First-principles data

Crystal & System & lab value & Functional & Computed VBM–CBM gap [eV] \\
\hline
inverse perovskite lithium barium fluoride & +3% shear strain between [110] and [001] & unstrained LiBaF3 (Pm-3m): optical gap 10.08 eV (single crystal, VUV absorption edge) & MS2 & 6.92 \\